First-principles data

crystal; symmetry; system; method; remark; result; measured
4H-carborundum; P63mc, hexagonal; -; GLLB-SC; -; directional harmonic mean hole mass ⟨1/mh*⟩⁻¹ 0.741 m_0; hole mass = 1 m_e (4H, density-of-states)
HfTiN2; Pmmn, orthorhombic; at 4.5 GPa; WC; -; Fermi-level density of states 0.294 states/eV per atom; -
PbSnCl4; R-3m, rhombohedral; -; rev-vdW-DF2; -; atomic volume 30.0 Å³ per atom; -
WPtNi; Imm2; +2.4% shear strain between [001] and [100]; PBE; -; "density of states N(E) averaged over approximately EF ± 0.2 eV 0.582 states/eV per atom; average Fermi velocity 4.581 10⁵ m/s"; -
Ga4PAs3; Amm2, orthorhombic; -1.5% biaxial strain in the (001) plane; r2SCAN; -; calculated band gap 1.30 eV; Ga4PAs3 (alloy, F-43m): band gap = 1.72 eV (film, photoluminescence)
Si6C5Ge; P3m1, trigonal; at 3 GPa; rev-vdW-DF2; -; atomic volume 12.0 Å³ per atom; -
WMoSe4; P-3m1; -; rev-vdW-DF2; -; "lattice parameter along the a axis 3.303 angstrom; unit-cell parameter c 26.11 angstrom; mass density 8.020 g cm⁻³; ⟨dNN⟩ 2.543 angstrom; minimum distance from Se to its nearest neighbors 2.539 angstrom; maximum first-shell bond length around selenium 2.546 angstrom"; -
Sr2FeVO6; P4/mmm, tetragonal; at 8 GPa; PBEsol; -; dilatation ΔV/V -4.052 %; -
AgInNF; P3m1, trigonal; -; PBE+D3(BJ); doubtful; unit-cell parameter c 6.088 angstrom; -
fluorite-type silicon(IV) oxide; -; -; TPSS; doubtful: it includes the strain energy of another functional's geometry; enthalpy of formation -1.68 eV per atom; SiO2 (phase not stated): formation enthalpy = -910.9 kJ/mol (298.15 K, solid)
Pb2ZrSnS6; Cm, monoclinic; -; PBEsol; -; calculated band gap 0.96 eV; -
MoIr2Si6; P-3m1, trigonal; at 5 GPa; PBE; -; density of states N(E) averaged over approximately EF ± 0.2 eV 0.339 states/eV per atom; -
NaYZr2O6; Amm2, orthorhombic; -; r²SCAN+D3(BJ); -; calculated Eg^dir 4.465 eV; -
MgMo4Al; C2/m, monoclinic; -2.4% biaxial strain in the (001) plane; r2SCAN; -; "lattice parameter along the a axis 9.454 angstrom; length of lattice vector b 3.178 angstrom; unit-cell parameter c 6.653 angstrom; mass density 7.652 g cm⁻³; ⟨dNN⟩ 2.651 angstrom; minimum distance from Mg to its nearest neighbors 2.806 angstrom"; -
zinc tin trioxide (ZnSnO3); C2/m, monoclinic; -0.8% biaxial strain in the (100) plane; PBE; -; "maximum first-shell bond length around zinc 2.053 angstrom; out-of-plane strain normal to (100) 0.908 %"; -
NbTiN2; P4/mmm, tetragonal; +1% biaxial strain in the (100) plane; PBEsol; -; "density of states N(E) averaged over approximately EF ± 0.2 eV 0.449 states/eV per atom; average Fermi velocity 7.963 10⁵ m/s; elastic strain energy 3.239 meV per atom; average in-plane stress (σxx + σyy)/2 (tensile > 0) 5.994 GPa"; -